Calculated properties

| Formula | Symmetry | Case | Method | Result | measured |
|---|---|---|---|---|---|
| trigonal InPbGaF6 (indium lead gallium fluoride) | P312, #149 | lattice parameters set to InCdGaF6 values | DFT (PBEsol) | calculated Eg^dir 2.832 eV | - |
| triclinic C9H6FNO3Se | P-1, #2 | - | rVV10 | calculated Eg^dir 2.151 eV | - |
| orthorhombic CsYCdSe3 (cesium yttrium cadmium selenide) | Cmcm, #63 | - | HSE06 hybrid DFT | calculated Eg^dir 3.163 eV | optical gap 2.54 eV (for light along the 11.1 Å axis, at an unstated temperature, by optical absorption, on a single crystal) |
| AlB2N3 | Cm | at 3 GPa | HSE06@PBE | calculated Eg^dir 4.355 eV | - |
| hexagonal CaCdPH | P63mc, #186 | - | TASK | calculated Eg^dir 2.565 eV | - |
| trigonal MgPbSnTe3 (magnesium lead tin telluride) | P3m1, #156 | -3% [0001] uniaxial strain | HSE06 hybrid DFT | calculated Eg^dir 0.827 eV; ΔE vs. the undeformed cell 4.120 meV atom⁻¹; σ (uniaxial, tension positive) -1.393 GPa | - |
| monoclinic C2I4O2Pt2 | C2/c, #15 | (001) in-plane biaxial strain of -1.5% | r2SCANh | calculated Eg^dir 2.491 eV | - |
| monoclinic CsAgS3 (cesium silver sulfide) | C2/c, #15 | - | evGW0@r2SCAN | calculated Eg^dir 3.472 eV | - |
| tetragonal Mg2SnSiN4 | I-42m, #121 | - | BLYP+D3(BJ) | calculated Eg^dir 2.135 eV | - |
| monoclinic Sn3SiS4Se4 | P2/m, #10 | - | evGW0@r2SCAN | calculated Eg^dir 1.908 eV | - |
| tetragonal RbMnSb (rubidium manganese antimonide) | P4/nmm, #129 | - | DD-r2SCANH | calculated Eg^dir 1.668 eV; max. atomic spin moment ms 4.237 μB | ordered moment 4.22 μB (for Mn, at 9.9 K, by neutron diffraction) |
| InSiTe3 | - | sheet, +1.5% biaxial strain in its plane | GW (G0W0@r2SCAN) | calculated Eg^dir 1.985 eV | - |